Computed values

crystal, space group, case, theory, remark, work function φ [eV], expt.
Pd5ScI2, "I4/mmm, no. 139", "sheet, 2L", LDA, -, 4.6, -
MoReS2Te2, Cm, "sheet, 1 layer", PBE, doubtful, 4.0, -
(100) NiCo2Si6 surface, "I4/mmm, no. 139", 7.5 Å thick film, PBEsol, -, 5.1, -
CoAg, R-3m, "(11-20) surface, 5.4 Å film", PBE, -, 4.2, -
IrCuAl4, R-3m, "(11-20) surface, 6.2 Å film", PBE, -, 4.5, -
FePtGa2, P4/mmm, "(110) surface, 8.4 Å film", PW91, doubtful, 4.8, -
MnP-type PdSi, Pnma, "(001) surface, 9.3 Å film", PBE, -, 4.7, -
rhombohedral graphite (C), "R-3m, no. 166", "sheet, 2L", rev-vdW-DF2, doubtful, 4.5, "C (graphene, P63/mmc): work function 4.39 eV (monolayer, threshold X-PEEM)"
Hf2SSe2Te, "Pm, no. 6", "sheet, 2L", rev-vdW-DF2, doubtful, 5.1, -
(111) L12 MnPt3 surface, "Pm-3m, no. 221", 4.5 Å thick film, RPBE, -, 5.0, -
Al5Ga3Te4Se4, -, "neutral Ga-on-Se antisite (site 1 of 3) in a sheet, 32-atom cell", PBEsol, doubtful, 4.7, -
Cu, -, "(0001) film, roughly 8 angstroms thick", r2SCAN, -, 4.8, -
Hf3CN2, Immm, "(001) surface, 9.6 Å film", r2SCAN, -, 2.8, -
NiAs-type PtBi, P63/mmc, "(11-20) surface, 8.7 Å film", PBE, -, 4.1, -
(110) SnZnNiFe surface, "P4mm, no. 99", 4.3 Å thick film, WC, -, 4.2, -
Fe2PtNi, Pmmm, "(110) surface, 6.4 Å film", PBE, -, 5.0, -
InSb, -, "(100) film, ca. 14 Å thick, outermost antimony exchanged for phosphorus", PBEsol, -, 4.4, -
Sn, -, "(111) film, about 8 Å thick, with Sb for the outermost Sn", HSE06, doubtful: this k-mesh is coarse for a metal, 4.6, -
(11-20) WTaC surface, "P3m1, no. 156", 7.7 Å thick film, PBEsol, -, 4.0, -
(11-20) Ga3AsSb2 surface, "P3m1, no. 156", 6.3 Å thick film, PBEsol, -, 4.7, -
MoSi2C3, Imm2, "(010) surface, 9.7 Å film", PBE, -, 5.2, -
AlNi, -, "(11-20) film, ~8 Å thick ({110} of the parent cubic lattice), outermost Al replaced by In", PBE, -, 4.2, -
Pt2ZrSe3Te3, -, sheet, PBEsol, doubtful, 4.5, -
(110) bcc In surface, -, 13.2 Å thick film, LDA, -, 4.2, In (phase not stated): work function 4.12 eV (polycrystal or average over low-index faces)
(001) TiSe surface, "Pnma, no. 62", 9.4 Å thick film, PW91, -, 4.0, -
(110) BiTl2K surface, "Fm-3m, no. 225", 11.5 Å thick film, revPBE, doubtful, 2.9, -
AlRu, -, "(110) film, ca. 11 Å thick, outermost aluminum exchanged for germanium", r2SCAN+SOC, -, 4.7, -
(101) NiZr2 surface, "I4/mcm, no. 140", 10.0 Å thick film, PBEsol, -, 3.6, -
(100) ordered FeSe0.5Te0.5 surface, "Pmmn, no. 59", 3.9 Å thick film, PBEsol, -, 4.5, -
(001) bcc Au surface, -, 5.0 Å thick film, revPBE, -, 4.8, "Au (fcc, Fm-3m): work function 5.47 eV (single crystal, (001) face)"
PtGa, P213, "(110) surface, 6.9 Å film", PBEsol, -, 4.5, -
δ-WN, P-6m2, "(11-20) surface, 8.6 Å film", PBE, -, 4.5, WN (phase not stated): work function 5 eV (capacitor top electrode material)